Calculated properties

LDA run on Ag2AuIn [P3m1] finished: elastic constant C33 = 180.7 GPa, elastic constant C44 = 31.57 GPa, maximum phonon frequency at Γ (simulation cell) = 184.1 cm⁻¹, Poisson's ratio from the Hill-averaged bulk and shear moduli = 0.387, longitudinal sound velocity vl (polycrystalline) = 3.607 km s⁻¹, polycrystalline shear wave velocity = 1.546 km s⁻¹
optB88-vdW run on Rb2K2ZnCdPbSn [Cm], 1 + 1 superlattice (remark: doubtful: it includes the strain energy of another functional's geometry) finished: formation energy from the elements = -0.26 eV/atom
AM05 run on MgAuB4 [P6/mmm], 2 + 2 superlattice finished: formation energy from the elements = 0.26 eV/atom
PET-MAD-S 1.6 (machine-learned potential) run on TiMgGa [P63/mmc] finished: K0 = 85 GPa
optB86b-vdW run on Cr2Ru2Fe2InGa [P-4m2], 1 + 1 superlattice (remark: doubtful: it includes the strain energy of another functional's geometry) finished: formation energy from the elements = 0.11 eV/atom
HSE03 run on MnSeTe, nanosheet (remark: doubtful) finished: vacuum work function = 4.85 eV
r2SCAN run on WRh2Ni [Amm2] finished: formation energy from the elements = -0.18 eV/atom
HSE06 run on rutile titanium dioxide finished: median optical excitation energy = 7.404 eV
HSE06 run on V3Cr3Sn2 [R-3], 2 + 2 superlattice finished: volume = 13.9 Å3/atom
PET-OMat-S (machine-learned potential) run on CuRuAl2 [P4/mmm], 3 + 3 superlattice finished: formation energy from the elements = -0.45 eV/atom
PBEsol+DMFT run on Ti2SnP [P6_3/mmc] finished: maximum dynamically screened moment of a d shell in the paramagnetic state = 0.146 Bohr magnetons, largest instantaneous d-shell moment m_inst = 1.643 Bohr magnetons, quasi-particle mass in units of the bare band mass = 1.176
LAK run on NiPdSi [P4/nmm] finished: reflectance at 589 nm = 54.63 %, real part of the complex refractive index at 589 nm = 2.844, extinction coefficient at 589 nm = 3.209, real part of the complex refractive index at 193 nm = 1.702, extinction coefficient at 193 nm = 1.958
rMS-RPBEl run on Sc2MnFeCoAl [P21/m], 1 + 1 superlattice finished: magnetic moment per atom = 0.58 μB/atom
HSE06 run on Cr2Co [Fd-3m] finished: D(E) averaged from about 0.4 eV below to about 0.4 eV above EF = 0.560 states/eV per atom
r2SCAN run on wurtzite ZnS [P63mc] finished: electron effective mass m* = 0.20 m0 [experiment: electron mass 0.28 m_e (experimental value quoted from Madelung's 1992 compilation)]
MACE-MPA-0 (machine-learned potential) run on YBiIn2O6 [P-6m2], 2 + 2 superlattice finished: formation energy from the elements = -2.11 eV/atom